Calculations on GaTaO₄ (gallium tantalate) (Cmmm) ([100] axis strained uniaxially by +2%) with HSE06 yield a calculated bandgap energy of 3.47 eV. When unstrained GaTaO4 (P2/c) is measured, the band gap is 4.61 eV (powder, diffuse reflectance).
Calculations on hexagonal Pd2Ge (P-62m) with PBEsol yield a phonon-limited in-plane resistivity ρab at 300 K of 18.65 micro-ohm cm, a 300 K lattice-scattering resistivity along c of 13.41 micro-ohm cm, an electron-phonon mass enhancement parameter λ of 0.291 and an electronic mean free path at T = 300 K of 10.99 nm.